Calculated properties

Ca7Mg2Te4Se5 (space group #166)
functional: DFT-r2SCAN
volume per atom: 28.9 Å³/atom

lanthanum cobalt germanide LaCoGe3 (space group #107)
functional: DFT-r2SCAN
volume per atom: 18.6 Å³/atom
lab value: volume 18.67 Å³/atom (diffraction)